Computed values

Within DFT (r2SCAN), Pr5CuBi3 (space group P63/mcm) is found to have a ρ of 8.56 g/cc, a formation energy with respect to competing phases of 26 meV/atom and a density of states at the Fermi level of 0.86 per eV per atom.

Within rev-vdW-DF2, LiTlO (space group P4/nmm) is found to have a computed Eg of 1.03 eV.

In the lab, FeF3 (rhombohedral, R-3c) shows a Curie-Weiss temperature of -610 K (single crystal). iron(III) fluoride (space group Pm-3m) was studied in r2SCAN+U fit to orders, where its magnon bandwidth from energy mapping equals 68 meV, its Curie-Weiss temperature from energy mapping equals -718 K, its magnon velocity from energy mapping equals 22.6 km s⁻¹ and its molecular-field Néel point (fit to ordered spin states) equals 658 K.

Experiment gives SrBiO2I (Cmcm) a volume of 22.80 Å³/atom (diffraction). Within r2SCAN+rVV10, SrBiO2I (space group Cmcm) is found to have an average volume per atom of 22.7 A^3/atom.

KMnH3 (space group P6_3/mmc) was studied in DFT (r2SCAN), where its ρ equals 2.22 g/cc, its formation energy with respect to competing phases equals 32 meV/atom, its E_coh per atom equals 2.38 eV atom⁻¹ and its density of states at the Fermi level equals 0.31 per eV per atom.

Within DFT (PBE), Y4Sc2O9 (space group C2/m) is found to have a net magnetization of 0.00 μB per atom.

Within DFT (r2SCAN), LiCa2Ge (space group Fm-3m) is found to have a net magnetization of 0.00 μB per atom.

PrHCl2 (space group P6_3/mmc) was studied in optB86b-vdW, where its ΔEf equals -1.95 eV atom⁻¹.

RbY2Cl7 (space group Cmmm) was studied in DFT (r2SCAN), where its net magnetization equals 0.00 μB per atom.

LiOsMoO6 (space group P4_2nm) was studied in r2SCAN+U, where its net magnetization equals 0.00 μB per atom.

sodium perrhenate (space group Pnma) was studied in hybrid DFT (HSE06), where its average volume per atom equals 17.7 A^3/atom.

Au2Ga3Sn (space group Pn-3m) was studied in DFT (r2SCAN), where its average volume per atom equals 20.7 A^3/atom.

K5Na7O6 (space group P1) was studied in DFT (r2SCAN), where its average volume per atom equals 17.6 A^3/atom.

Within DFT (r2SCAN), LiOsWO6 (space group P-421m) is found to have a net magnetization of 0.00 μB per atom.

Within DFT (r2SCAN), europium(II) metaborate (space group C2/c) is found to have a K0 of 76 GPa.

Within r2SCAN+rVV10 fit to orders, Monte Carlo, potassium tetrachlorochromate(II) (space group Cmce) is found to have a Curie temperature TC by total-energy mapping of 235 K.